DFT results

With SOGGA, we obtain for In2Si2O7 in C2/m (+1% uniaxial strain along [001]) a calculated direct gap E_g,dir of 2.861 eV.
With r²SCAN-L, we obtain for Sc2BiAs in R-3m a formation enthalpy of -1.10 eV atom⁻¹.
With DFT (r2SCAN), we obtain for ordered CdS0.25Se0.5Te0.25 in C2/m (remark: without LO-TO splitting) a top zone-centre optical mode of 197 cm⁻¹.
With SevenNet-0 (machine-learned potential), we obtain for TaPtAl in F-43m a bulk modulus B_0 of 174 GPa.
With r²SCAN+D3(BJ), we obtain for InP in P4/nmm (remark: doubtful) a density of states within about 0.2 eV of the Fermi energy of 0.356 states/eV per atom and an average electron speed at the Fermi level of 3.299 10⁵ m/s.
Calculations on In2Al2NAs3 in Cm with r²SCAN+D3(BJ)+SOC yield a formation enthalpy of -0.35 eV atom⁻¹.
Calculations on LiLa2CuO2S2 in P-4m2 (ε_biax = -1.6% in the (100) plane) with SevenNet-0 (machine-learned potential) yield a volume per atom of 16.9 Å³ per atom.
With DFT-PBEsol, we obtain for ScRhZn4 in F-43m an elastic stiffness coefficient c44 of 83.34 GPa, a Poisson's ratio (Voigt–Reuss–Hill average) of 0.241, a polycrystalline longitudinal sound velocity of 5.574 km/s, a polycrystalline shear wave velocity of 3.256 km/s and a Debye temperature from elastic wave velocities of 445.0 K.
Calculations on ordered Cd0.6Hg0.4Se in I-4m2 (under uniaxial strain of -1% in the [100] direction) with DFT (LDA) yield a volume per atom of 27.7 Å³ per atom.
With r²SCAN+SOC, we obtain for TiAu4Zn3 in P4/mmm a volume per atom of 15.9 Å³ per atom.
Calculations on ZnSi in R-3m (with the lattice vectors of ZnAl) with DFT (r2SCAN) yield a ρλ along the c-axis of 6.115 10⁻¹⁶ Ω m².
With DFT (r2SCAN), we obtain for NaCu2Ag3Cl6 in C2 (remark: doubtful) a mean high-frequency relative permittivity of 3.713 and a mean long-wavelength refractive index of 1.927.
With DFT-PBEsol, we obtain for AuCuS in Cmcm a Debye temperature from elastic wave velocities of 197.3 K.
Calculations on LiO in P42/mnm with DFT (r2SCAN) yield a calculated bandgap of 3.85 eV. Measurements on LiO (P63/mmc) find an optical gap of 3.0 eV (powder, 295 K, UV/Vis diffuse reflectance).
Calculations on NaScAg2Cl6 in R3 with DFT (r2SCAN) yield a calculated bandgap of 3.08 eV.
Calculations on SrCa2As2P in Amm2 with DFT (r2SCAN) yield a mean separation ⟨d⟩ between strontium and its 6 closest neighbors of 3.100 Å.
With PET-OMAD-S (machine-learned potential), we obtain for La3In2Ga in P-3m1 (remark: without LO-TO splitting) a top zone-centre optical mode of 130 cm⁻¹.
With DFT (r2SCAN), we obtain for Pb2Sn3HgTe6 in Cm (remark: without LO-TO splitting) a top zone-centre optical mode of 114 cm⁻¹.
Calculations on Cs2N3I in P4/mbm with r²SCAN+D3(BJ) yield a formation enthalpy of -0.83 eV atom⁻¹.
With PET-OMAD-S (machine-learned potential), we obtain for GaBP2 in P-4m2 a formation enthalpy of -0.22 eV atom⁻¹.
With DFT (r2SCAN), we obtain for ordered Cs0.5Rb0.5H in R3m a low-frequency dielectric constant of 7.5.
With MS-PBEl, we obtain for LaAuAl in C2/m a density of states within about 0.2 eV of the Fermi energy of 0.603 states/eV per atom.
Calculations on RuIrGeSi in Cmmm with optPBE-vdW yield a density of states within about 0.2 eV of the Fermi energy of 0.530 states/eV per atom.
With DFT-PBEsol, we obtain for Al3PAs2 in Imm2 a m_h* (harmonic average over directions) of 0.271 m_e, a G_Hill of 41.56 GPa, a VRH-averaged elastic modulus E of 105.7 GPa, a Poisson's ratio (Voigt–Reuss–Hill average) of 0.271 and a H_V (empirical estimate) of 6.276 GPa.